Q: What does rigid-ion Morse (force field) give for Zn2SiO4-V (Imma) (-3.6% biaxial strain in the (100) plane, other dimensions held)?
A: The energy relative to the unstrained structure is 36.57 meV per atom and the mean in-plane normal stress in the tension-positive convention is -18.78 GPa.

Q: What does DFT (r2SCAN) give for Sr<sub>3</sub>Al<sub>2</sub>O<sub>6</sub> (I4/mmm) (+2.4% biaxial (100) strain at constant perpendicular cell length)?
A: The electron band mass is 0.56 m0.

Task: estimate the hybrid DFT (HSE06) result for RbNa<sub>2</sub>Bi (Fm-3m) (remark: doubtful: it includes the strain energy of another functional's geometry).
Answer: ΔH<sub>f</sub> -0.4 eV/atom

Task: estimate the hybrid DFT (HSE06) result for chalcopyrite ZnGeP2 (I-42d) (+1% uniaxial strain along [110]).
Answer: atomic volume 20 Å3/atom
In experiments on unstrained ZnGeP2 (I-42d), the volume is 20.05 Å³/atom (diffraction).

Task: estimate the MVS result for C<sub>10</sub>H<sub>10</sub>O<sub>4</sub>S<sub>2</sub> (P-1).
Answer: direction-averaged hole mass m<sub>h</sub> (harmonic mean) 1.658 m0

Q: What does DFT-PBEsol give for Sr<sub>4</sub>Pb<sub>3</sub>O<sub>10</sub> (I4/mmm)?
A: The atomic volume is 16 Å3/atom.

Q: What does EAM (force field) give for FePt<sub>6</sub>Ag (P4/mmm)?
A: The K<sub>0</sub> is 262 GPa.

Q: What does DFT (LDA) give for C<sub>18</sub>H<sub>14</sub>O<sub>2</sub>Te<sub>2</sub> (P-1)?
A: The calculated VBM–CBM gap is 0.8 eV.

Task: estimate the DFT (r2SCAN) result for MgGa<sub>2</sub>HfN<sub>4</sub> (P2/m).
Answer: ⟨d⟩ from the Ga site to its 6 NNs 2.148 Å

Q: What does PBEsol+SOC give for tetrataenite (NiFe) (shear strain of +3.38% between the [001] and [100] directions)?
A: The calculated VBM–CBM gap is 0.0 eV.

Q: What does DFT-PBEsol give for AgAlGeS<sub>4</sub> (I-4) (under uniaxial strain of +2% in the [001] direction, other dimensions fixed)?
A: The direction-averaged hole mass m<sub>h</sub> (harmonic mean) is 1.293 m0, the median photon energy of the optical transitions is 5.447 eV, the energy relative to the unstrained structure is 1.356 meV per atom and the tension-positive uniaxial stress is 1.164 GPa.

Q: What does LDA+SOC give for GaB<sub>2</sub>NSb<sub>2</sub> (P3m1)?
A: The D(E) averaged from about 0.2 eV below to about 0.2 eV above E<sub>F</sub> is 0.085 states/eV per atom.

Q: What does HSE06+D3 give for Zr<sub>4</sub>N<sub>4</sub>BrClI<sub>2</sub> (Ama2)?
A: The calculated VBM–CBM gap is 2.3 eV.

Task: estimate the DFT-PBEsol result for Ta<sub>3</sub>Pb (I-42m) ((110) plane strained biaxially by -4.5%).
Answer: D(E) averaged from about 0.4 eV below to about 0.4 eV above E<sub>F</sub> 0.700 states/eV per atom, energy relative to the unstrained structure 48.38 meV per atom and mean in-plane normal stress in the tension-positive convention -6.831 GPa

Q: What does DFT (r2SCAN) give for WMoRuNi (Pmm2)?
A: The atomic volume is 14 Å3/atom.

Q: What does rev-vdW-DF2 give for Fe<sub>3</sub>In (P6<sub>3</sub>/mmc) (120° magnetic order)?
A: The D(E) averaged from about 0.2 eV below to about 0.2 eV above E<sub>F</sub> is 1.464 states/eV per atom, the maximum local spin moment is 1.999 μB and the energy relative to the FM-initialized state is 275.5 meV per Fe atom.